| Crystal | Space group | lab value | Functional | Result |
|---|---|---|---|---|
| TaWC2 | P4/mmm | - | r2SCAN | total magnetic moment per atom 0.00 Bohr magnetons per atom |
| Bi2Ge2Te5 | P-3m1 | density 7.28 g/cm³ (trigonal, 87 K, calculated from lattice parameters) | r2SCAN | crystallographic density Dx 6.62 g cm⁻³; formation energy with respect to competing phases 56 meV/atom; energy of cohesion 2.77 eV per atom |
| BaSn3 | P63/mmc | volume 30.93 Å³/atom (120 K, diffraction) | r2SCAN | cell volume per atom 32.3 A^3/atom |
| AuSbTe | P212121 | - | r²SCAN+rVV10 | elastic shear modulus 19 GPa; Young's modulus E 47 GPa |